{"compound": "hafnium zirconium niobium oxide (HfZrNb₂O₈)", "space_group": "P4̄m2", "system": "-3% biaxial strain parallel to (001)", "method": "r2SCAN meta-GGA", "remark": "doubtful", "density of states within about 0.4 eV of the Fermi level [states/eV per atom]": 0.540}
{"compound": "monoclinic NaOH", "space_group": "P21/m", "system": "-1% biaxial strain in the (001) plane", "method": "HSE06 hybrid DFT", "theoretical smallest direct gap [eV]": 4.895}
{"compound": "lithium copper chloride (LiCuCl₂)", "space_group": "R3̄m", "system": "at 6 GPa", "method": "r2SCAN meta-GGA", "hole mass (harmonic mean over directions) [m_e]": 1.607}
{"compound": "ZrTiH4", "space_group": "C2/m", "system": "-3% biaxial strain in the (001) plane, other dimensions held", "method": "DFT (PBEsol)", "density of states at the Fermi level [states/eV per atom]": 0.243, "energy relative to the unstrained cell [meV/atom]": 14.83, "mean in-plane stress, positive in tension [GPa]": -10.62}
{"compound": "NiGe (nickel monogermanide)", "space_group": "Pm3̄m", "method": "DFT (PBE)", "elastic constant C44 [GPa]": 9.44}
{"compound": "Li2GeMoO6", "space_group": "R-3", "system": "at 8 GPa", "method": "r2SCAN meta-GGA", "volume [Å³ per atom]": 9.1}
{"compound": "Sr2HfTiO6", "space_group": "I4/m", "system": "-1% biaxial strain in the (001) plane", "method": "DFT (PBEsol)", "energy relative to the unstrained cell [meV/atom]": 2.662, "mean in-plane stress, positive in tension [GPa]": -3.162}
{"compound": "GeSnSeTe", "space_group": "P6̄m2", "method": "DFT-LDA", "theoretical smallest direct gap [eV]": 0.482}
{"compound": "GeSnO2", "space_group": "P4mm", "method": "HSE06@PBE", "theoretical smallest direct gap [eV]": 2.778}
{"compound": "Cd₂SnSiO₆", "space_group": "R3", "system": "-3.6% biaxial strain parallel to (101̄0)", "method": "DFT (PBEsol)", "mean electron mass [electron masses]": 0.22}
{"compound": "SiGe", "space_group": "P6₃mc", "system": "-1.5% biaxial strain parallel to (0001)", "method": "DFT (PBEsol)", "energy relative to the unstrained cell [meV/atom]": 6.299, "mean in-plane stress, positive in tension [GPa]": -3.180}
{"compound": "palladium nickel silicide (Pd₂NiSi₆)", "space_group": "Immm", "system": "keeping the Co₂NiSi₆ lattice", "method": "DFT-LDA", "density of states within about 0.2 eV of the Fermi level [states/eV per atom]": 0.269}
{"compound": "InGaNSb", "space_group": "P3m1", "system": "+3% biaxial strain in the (0001) plane, other dimensions held", "method": "DFT (PBE)", "density of states within about 0.2 eV of the Fermi level [states/eV per atom]": 0.199, "energy relative to the unstrained cell [meV/atom]": 17.19, "mean in-plane stress, positive in tension [GPa]": 3.675}
{"compound": "L12-ordered Fe₃Au", "method": "DFT (PBEsol)", "elastic constant C11 [GPa]": 236.1, "elastic constant C12 [GPa]": 161.2, "elastic constant C44 [GPa]": 113.3, "Poisson's ratio (Hill average)": 0.327, "longitudinal speed of sound in a polycrystal [km/s]": 4.880, "transverse speed of sound in a polycrystal [km/s]": 2.474}
{"compound": "CdHgSTe", "space_group": "P3m1", "method": "DFT (PBEsol)", "bulk modulus [GPa]": 48}
{"compound": "Sn3ZnO4", "space_group": "R3m", "method": "DFT-LDA", "volume [Å³ per atom]": 16.0}
{"compound": "CdF₂ (cadmium difluoride)", "system": "freestanding sheet, uniaxial ε = +1.6% along the shortest lattice translation", "method": "RPBE", "energy relative to the unstrained cell [meV/atom]": 1.151, "uniaxial stress, positive in tension [N/m]": 0.633}
{"compound": "LiCu3Al4O8", "space_group": "C2", "system": "-0.5% biaxial strain in the (010) plane", "method": "DFT (PBEsol)", "remark": "doubtful", "hole mass (harmonic mean over directions) [m_e]": 6.068}
{"compound": "PtNi₃Ge₂Si₂", "space_group": "Pm", "system": "+1% strain applied along the [001] axis", "method": "DFT-LDA", "volume [Å³ per atom]": 13.1}
{"compound": "titanium platinum nickel silicide (Ti₂PtNiSi₂)", "space_group": "Pmn2₁", "system": "+1.5% biaxial strain parallel to (010), zero out-of-plane strain", "method": "BLYP", "theoretical band gap [eV]": 0.00}
{"compound": "mercury zinc telluride (Hg₂ZnTe₃)", "space_group": "C2", "method": "RPBE+D3", "volume [Å³ per atom]": 30.4}
{"compound": "gallium aluminum nitride (GaAlN₂)", "space_group": "Cm", "system": "56% unlike-species pairs, Cm ordering", "method": "HSE06 hybrid DFT", "theoretical band gap [eV]": 4.13}
{"compound": "tantalum niobium oxide (TaNbO₅)", "space_group": "Pm", "system": "at 4 GPa", "method": "DFT (PBE)", "volume [Å³ per atom]": 13.8}
{"compound": "zinc blende cadmium(II) telluride", "system": "+0.5% biaxial strain parallel to (110)", "method": "PET-OMAD-S (machine-learned potential)", "volume [Å³ per atom]": 34.5, "experiment": "unstrained CdTe (F-43m): volume 34.01 Å³/atom (diffraction)"}